Sr2TiBiO6 in Fm-3m by RPBE → near-Fermi-level density of states (DOS, window half-width ≈ 0.2 eV) 0.198 states/eV per atom
WTaS2Se2 in P3m1, no. 156 by vdW-DF-C09 (remark: doubtful: the average over energy may be far from the value at the Fermi level itself, and can even change the other way) → near-Fermi-level density of states (DOS, window half-width ≈ 0.2 eV) 0.442 states/eV per atom
manganese oxide Mn5O8 in C2/m, no. 12, -3.6% axial strain along [010] at fixed cross-section by DFT-PBEsol → net spin moment 0.08 μB per atom
SnPbO2S in I4mm, no. 107 by DFT-r2SCAN (remark: doubtful: it includes the strain energy of another functional's geometry) → formation energy from the elements -0.96 eV/atom
zirconium ruthenium platinum silicide Zr4RuPt3Si4 in Pm, no. 6, +2% axial strain in the [010] direction by SevenNet-0 (machine-learned potential) → V/N 16.6 A^3/atom
LaZn2 intermetallic in P6/mmm, no. 191, external pressure of 2 GPa by DFT-PBEsol → near-Fermi-level density of states (DOS, window half-width ≈ 0.2 eV) 0.754 states/eV per atom, mean carrier speed at the Fermi energy 4.371 10⁵ m/s
W6RhPt intermetallic in P4/mmm, no. 123, under biaxial strain of -1% in the (001) plane by DFT-r2SCAN → V/N 15.5 A^3/atom
zirconium molybdenum hafnium silicide Zr2MoHfSi4 in Pm, no. 6 by DFT (LDA) → V/N 16.0 A^3/atom
Zr2Ti2CN3 in R-3m, +1.5% biaxial strain in the (0001) plane by DFT-r2SCAN → length of lattice vector a 3.193 Å, lattice parameter c 30.50 Å, density ρ 6.146 g/cm³, ⟨d_NN⟩ 2.227 Å, minimum first-shell distance around C 2.184 Å, longest C bond length in the first coordination shell 2.184 Å
TmLi2In intermetallic in Fm-3m, no. 225 by MACE-MPA-0 (machine-learned potential) → aggregate compressional wave velocity V_P 3.844 km/s, transverse elastic wave velocity in the polycrystal 2.223 km/s, Debye temperature from elastic constants 271.9 K
B2 CoGa in Pm-3m, -0.8% uniaxial strain along [111] by DFT-r2SCAN → V/N 11.6 A^3/atom; vs observed: unstrained CoGa (Pm-3m): volume 11.92 Å³/atom (diffraction)
molybdenum oxide MoO2 in Fm-3m, no. 225 by DFT-PBEsol → net spin moment 0.67 μB per atom
4H-SiC in P63mc by revPBE → calculated E_g 2.27 eV; vs observed: band gap 3.2 eV (4H, indirect)
BaGa5 intermetallic in P6/mmm, no. 191 by DFT-PBEsol → near-Fermi-level density of states (DOS, window half-width ≈ 0.2 eV) 0.469 states/eV per atom
SnTiS2Se2, two-dimensional structure, under an in-plane biaxial strain of -1% by DFT (LDA) → near-Fermi-level density of states (DOS, window half-width ≈ 0.2 eV) 0.158 states/eV per atom, strain-induced change in total energy 2.287 meV atom⁻¹, mean in-plane 2D stress (positive = tensile) -0.922 N/m
strontium titanium oxide SrTiO3 in P4mm, no. 99, external pressure of 3 GPa by DFT-PBEsol → V/N 11.6 A^3/atom; vs observed: SrTiO3 (Pm-3m) at ambient pressure: volume 11.91 Å³/atom (diffraction)
bismuth aluminum nitride Bi3AlN4 in P-43m, no. 215 by revPBE (remark: doubtful: the cell is unstable against strain in DFT) → single-crystal elastic constant C11 101.0 GPa, single-crystal elastic constant C12 85.79 GPa, single-crystal elastic constant C44 -59.67 GPa
B4NPAs2 in Pmm2, at 4.5 GPa by PBE+D3(BJ) (remark: doubtful: the k-mesh, or the interpolation on it, may be too coarse) → length of lattice vector a 3.101 Å, lattice parameter c 5.436 Å, minimum first-shell distance around P 1.755 Å, longest P bond length in the first coordination shell 1.768 Å
ScGe2SbTe5 in P3m1, no. 156, under biaxial strain of +0.75% in the (0001) plane by rev-vdW-DF2 → electron band mass 0.57 m_e
MoSSe, two-dimensional structure, +1.2% uniaxial strain along the shortest lattice vector by GFN1-xTB (tight binding) → lowest optical-branch frequency at the BZ center (negative for an imaginary mode) 172.3 cm-1
cadmium lead oxide CdPbO2 in P4mm, no. 99 by rev-vdW-DF2 → density ρ 8.184 g/cm³, ⟨d_NN⟩ 2.266 Å, length of lattice vector a 4.263 Å, average Cd-site bond length (4 nearest neighbors) 2.219 Å
tin silicide SnSi5 in P3m1, no. 156 by DFT-r2SCAN → calculated E_g 0.26 eV
MoSeTe in P-6m2, +4.5% shear strain between [11-20] and [0001] by rVV10 → ⟨d_NN⟩ 2.667 Å, minimum first-shell distance around Mo 2.594 Å, longest Mo bond length in the first coordination shell 2.746 Å
Pb4GeSeTe4 in R3m, +0.8% biaxial strain in the (0001) plane by DFT-PBE (remark: doubtful) → direction-averaged hole mass m_h (harmonic mean) 0.077 m_e
titanium platinum palladium silicide TiPt2PdSi4 in Pm, no. 6, under biaxial strain of -1.5% in the (001) plane by DFT-r2SCAN → longest Si bond length in the first coordination shell 2.704 Å, lattice strain perpendicular to the (001) planes 1.461 %
lead tin selenide Pb2SnSe3 in P-3m1, no. 164 by DFT-PBE → compression modulus 47 GPa
Ga5P3As2 in R3m, no. 160 by DFT-PBEsol → V/N 21.1 A^3/atom
zinc-blende SnGe, external pressure of 4 GPa by r2SCAN+rVV10 → V/N 26.8 A^3/atom
L11 CuNi in R-3m, no. 166 by WC → mean carrier speed at the Fermi energy 3.620 10⁵ m/s
scandium tantalum oxide ScTaO4 in P2_1/c, no. 14, under biaxial strain of -1.2% in the (001) plane by optB88-vdW (remark: doubtful) → electron band mass 1.50 m_e
RhCo intermetallic in R-3m, no. 166, under biaxial strain of +2.4% in the (11-20) plane by DFT-PBE → length of lattice vector a 2.687 Å, lattice parameter c 13.04 Å, density ρ 10.07 g/cm³, ⟨d_NN⟩ 2.613 Å, minimum first-shell distance around Rh 2.613 Å, longest Rh bond length in the first coordination shell 2.687 Å
BaPbTi2O6 in I4mm by DFT-PBEsol → calculated direct gap E_g,dir 2.012 eV